B3LYP run on InGa3AlP5 (space group R3m) finished: calculated lowest direct band-gap energy E_dir = 2.054 eV
PET-MAD-S 1.6 (machine-learned potential) run on Ca4N2HCl (space group R-3m) finished: lowest optical phonon frequency at Γ (imaginary shown as negative) = 71.93 cm⁻¹
TASK run on As1 I1 Se2 Sr4 (space group No. 10) finished: m_h* (harmonic average over directions) = 0.659 m_0
DFT (PBEsol) run on Ag1 Co4 Zn1 Zr4 (space group No. 12) finished: formation energy = -0.30 eV per atom
r2SCAN meta-GGA run on Au2 Si5 Sr2 Zn1 (space group No. 38), uniaxial [100] strain of -1% finished: lowest optical phonon frequency at Γ (imaginary shown as negative) = 68.95 cm⁻¹
HSE06 hybrid DFT run on Mg1 O4 Te1 (space group No. 82) (remark: doubtful: two programs disagree under PBEsol) finished: formation energy = -1.49 eV per atom
r²SCAN+D3(BJ) run on S2 Se4 Ti1 Zr2 (space group No. 12), ε_biax = +0.75% in the (010) plane finished: lowest optical phonon frequency at Γ (imaginary shown as negative) = 20.18 cm⁻¹
r2SCAN meta-GGA run on Na1 Se1 Te1 Y1 (space group No. 160) finished: volume = 28.5 Å³/atom
BEEF-vdW run on As2 In4 N1 P1 (space group No. 156) finished: volume = 25.7 Å³/atom
r2SCAN meta-GGA run on Mo1 Nb1 W8 (space group No. 2) finished: volume = 16.1 Å³/atom
r2SCAN meta-GGA run on Co3 Ni5 (space group No. 10) finished: formation energy = -0.01 eV per atom
PET-OMAD-S (machine-learned potential) run on Ag1 Pt1 (space group No. 123), 1/1 superlattice finished: volume = 15.7 Å³/atom
r2SCAN meta-GGA run on ordered Na0.4K0.6Br (space group No. 12), in the unit cell of Na2Tl3Br5 finished: lowest optical phonon frequency at Γ (imaginary shown as negative) = 39.63 cm⁻¹, average ε_∞ = 2.535, zero-frequency electronic refractive index (directional average) = 1.592
HSE06 hybrid DFT run on Al1 Ti1 Zn1 (space group No. 187) finished: lowest optical phonon frequency at Γ (imaginary shown as negative) = 103.3 cm⁻¹
DFT (PBEsol) run on Be1 Mn1 O4 Zn2 (space group No. 121), in the unit cell of MgBeZn2O4 finished: largest on-site spin moment = 3.995 μB
DFT (PBEsol) run on Mg1 Mn2 O3 (space group No. 71) (remark: not the ground state) finished: formation energy = -1.68 eV per atom
TPSS run on MoP (space group P-6m2) finished: volume = 14.4 Å³/atom; vs observed: volume 14.35 Å³/atom (diffraction)
BLYP run on Ga2 In1 Sb3 (space group No. 119) finished: volume = 34.8 Å³/atom
DFT-LDA run on Sn3GeO8 (space group Pmmm) finished: calculated band gap = 0.80 eV
rVV10 run on Bi2 Ge3 Se1 Te5 (space group No. 160) finished: calculated band gap = 0.00 eV
DFT (PBEsol) run on Ac1 Cl1 S1 (space group No. 216), ε_biax = +0.5% in the (111) plane finished: volume = 28.2 Å³/atom
DFT (PBEsol) run on Al2 Ga3 Ru1 (space group No. 166), in the unit cell of Mg2RuGa3 finished: DOS within ~0.2 eV of E_F = 0.552 states/eV per atom, direction-averaged ω_p = 4.797 eV, unscreened plasma energy in the basal plane = 5.202 eV, intraband plasma energy for polarisation parallel to the c axis = 3.862 eV, ρ_0λ averaged over transport directions = 11.18 10⁻¹⁶ Ω m², ρ_0λ within the basal plane = 9.648 10⁻¹⁶ Ω m²
DFT (PBEsol) run on Au2 Cu2 Sb1 Sn1 (space group No. 160) finished: DOS within ~0.2 eV of E_F = 0.351 states/eV per atom, direction-averaged ω_p = 5.474 eV, unscreened plasma energy in the basal plane = 5.981 eV, intraband plasma energy for polarisation parallel to the c axis = 4.282 eV, ρ_0λ averaged over transport directions = 14.28 10⁻¹⁶ Ω m², ρ_0λ within the basal plane = 12.33 10⁻¹⁶ Ω m²
PET-OMat-S (machine-learned potential) run on C (space group Fd-3m) finished: lattice thermal conductivity (κ_xx + κ_yy + κ_zz)/3 at room temperature = 2237 W/mK, isotropic average of the lattice thermal conductivity tensor at room temperature in the absence of isotopic disorder = 3180 W/mK; vs observed: thermal conductivity 2000 W/(m K) (diamond, type I)
r2SCAN meta-GGA run on Ca1 H6 Ru1 Sr1 (space group No. 216) finished: volume = 11.3 Å³/atom
DFT (PBEsol) run on B2 K1 O6 Sb1 (space group No. 148) finished: conduction-band effective mass = 0.83 m_0
DFT (PBEsol) run on As1 I2 Mg4 P1 (space group No. 10) finished: incompressibility = 45 GPa
MS2 run on titanium aluminide (TiAl) (space group No. 227) finished: DOS within ~0.2 eV of E_F = 0.897 states/eV per atom, Fermi velocity averaged over the Fermi surface = 3.287 10⁵ m/s, spin polarization near the Fermi level = -24.64 %, largest on-site spin moment = 0.860 μB
rVV10 run on LiI (space group P-3m1), -0.5% uniaxial strain along [1-100] finished: E(ε) − E(0) = 0.025 meV/atom, uniaxial stress (tension positive) = -0.051 GPa
SevenNet-0 (machine-learned potential) run on Ru1 Ta2 W1 (space group No. 225) finished: lowest optical phonon frequency at Γ (imaginary shown as negative) = 71.86 cm⁻¹
HSE06 hybrid DFT run on Ca1 Mg3 Se4 (space group No. 8), uniaxial [010] strain of -3.6% finished: calculated band gap = 3.44 eV
HSE06 hybrid DFT run on As1 Ca2 Cu2 P1 (space group No. 187), uniaxial [1-100] strain of -0.8% finished: E(ε) − E(0) = 0.622 meV/atom, uniaxial stress (tension positive) = -1.298 GPa